orthorhombic In1 Ni1 Pd4 (#65) | PBEsol | V/N: 14.6 Å³ per atom
CaSc2O4 (Pnma) | r2SCAN | V/N: 11.8 Å³ per atom; vs measured: volume = 11.80 Å³/atom (diffraction)